Q: What does DFT-LDA give for tantalum diarsenide (P6422)?
A: The lowest optical phonon at the zone centre (negative if imaginary) is 61.41 cm⁻¹.

Q: What does HSE06 hybrid DFT give for tungsten monohydride (P63/mmc)?
A: The density of states within about 0.4 eV of the Fermi level is 0.281 states/eV per atom.

Q: What does DFT (PBEsol) give for CaPtAs2O8 (C2/m) (+1% biaxial strain in the (001) plane)?
A: The energy relative to the unstrained cell is 0.911 meV/atom and the mean in-plane stress, positive in tension is 1.123 GPa.

Task: estimate the MACE-MPA-0 (machine-learned potential) result for Mo3TiC4 (Cmmm).
Answer: bulk modulus 338 GPa

Q: What does SevenNet-0 (machine-learned potential) give for Zr2N2Te (P63/mmc) (at 5 GPa)?
A: The lowest optical phonon at the zone centre (negative if imaginary) is 64.52 cm⁻¹.

Task: estimate the DFT (PBEsol) result for half-Heusler ZrIrAs (F-43m).
Answer: volume 18.8 Å³ per atom

Task: estimate the HSE06 hybrid DFT result for SnGe2Si5 (I-42m).
Answer: calculated band gap 1.02 eV

Task: estimate the PET-OMat-S (machine-learned potential) result for TaNbAl (I4mm).
Answer: bulk modulus 156 GPa

Q: What does DFT (PBEsol) give for CoPt8 (I4/mmm) (+1.5% biaxial strain in the (001) plane)?
A: The lowest optical phonon at the zone centre (negative if imaginary) is 84.11 cm⁻¹.

Task: estimate the DFT (PBEsol) result for Nb2AlN (P63/mmc).
Answer: calculated band gap 0.00 eV

Task: estimate the r2SCAN meta-GGA result for rocksalt indium(III) arsenide (Fm-3m) (+1% biaxial strain in the (001) plane) (remark: without LO-TO splitting).
Answer: top optical phonon 124 cm⁻¹
Experimentally, unstrained InAs (F-43m) has a highest zone-centre phonon of 217 cm⁻¹ (at room temperature, by Raman scattering).

Q: What does r2SCAN meta-GGA give for Ga2SiS (I-42d)?
A: The static permittivity is 13.9.

Q: What does r2SCAN+D3(BJ) give for Sc2NbVSi2 (P-4m2) (remark: doubtful)?
A: The largest spin moment on one atom is 0.322 μB.

Task: estimate the DFT (PBEsol) result for BeInAlTe4 (I-4).
Answer: elastic constant C44 28.70 GPa, highest zone-centre vibration of the computed cell 444.8 cm⁻¹, Poisson's ratio (Hill average) 0.258, longitudinal speed of sound in a polycrystal 3.447 km/s, transverse speed of sound in a polycrystal 1.968 km/s and elastic Debye temperature 209.6 K

Q: What does r2SCAN+rVV10 give for GeSn2Se6 (C2/m)?
A: The lowest optical phonon at the zone centre (negative if imaginary) is 41.10 cm⁻¹.

Q: What does DFT (PBEsol) give for In3Al2AsSb4 (R3m) (+2% biaxial strain in the (10-10) plane)?
A: The volume is 31.8 Å³ per atom.

Task: estimate the DFT (PBEsol) result for Pt2In2B (Immm).
Answer: volume 16.5 Å³ per atom

Q: What does HSE06 hybrid DFT give for wurtzite gallium(III) phosphide (-2.25% biaxial strain in the (11-20) plane)?
A: The calculated band gap is 1.71 eV.
Measurements on GaP (wurtzite, P63mc) find a band gap of 2.13 eV (nanostructure, 4 K).

Task: estimate the HSE06 hybrid DFT result for lead hafnate (R3m) (at 15 GPa).
Answer: calculated band gap 3.95 eV
In experiments on PbHfO3 (perovskite, Pbam) at ambient pressure, the band gap is 3.4 eV (optical measurement).

Q: What does MACE-MPA-0 (machine-learned potential) give for Ti4Ta4SiGe3 (Amm2) (+2.4% biaxial strain in the (100) plane, other dimensions held)?
A: The lowest optical phonon at the zone centre (negative if imaginary) is -52.44 cm⁻¹.

Task: estimate the r2SCAN meta-GGA result for Cd4SnGeO8 (C2/m).
Answer: volume 13.3 Å³ per atom

Q: What does PET-MAD-S 1.6+D3(BJ) (machine-learned potential) give for Al4Te2SeS (R3m)?
A: The volume is 27.0 Å³ per atom.

Q: What does DFT (PBEsol) give for Tl2AgBiCl6 (Fm-3m) (remark: without LO-TO splitting)?
A: The top optical phonon is 294 cm⁻¹.

Task: estimate the HSE06 hybrid DFT result for NaMg2InSe4 (I-42m).
Answer: calculated band gap 2.97 eV